{"formula": "ScBN₂", "sg": "P3m1", "xc": "AM05", "remark": "without LO-TO splitting", "highest phonon wavenumber at q = 0 (without LO–TO splitting) [1/cm]": 1070}
{"formula": "Zr₂CO", "sg": "R3̄m", "xc": "MACE-MPA-0 (machine-learned potential)", "remark": "without LO-TO splitting", "highest phonon wavenumber at q = 0 (without LO–TO splitting) [1/cm]": 531}
{"formula": "half-Heusler titanium nickel stannide", "sg": "F4̄3m", "observed": "highest zone-centre phonon = 255 cm⁻¹ (Raman spectroscopy)", "xc": "GGA-PBE", "remark": "without LO-TO splitting", "highest phonon wavenumber at q = 0 (without LO–TO splitting) [1/cm]": 242}
{"formula": "In₂SbP", "sg": "P4̄m2", "case": "lattice parameters set to In₂AsP values", "xc": "WC", "remark": "without LO-TO splitting", "highest phonon wavenumber at q = 0 (without LO–TO splitting) [1/cm]": 330}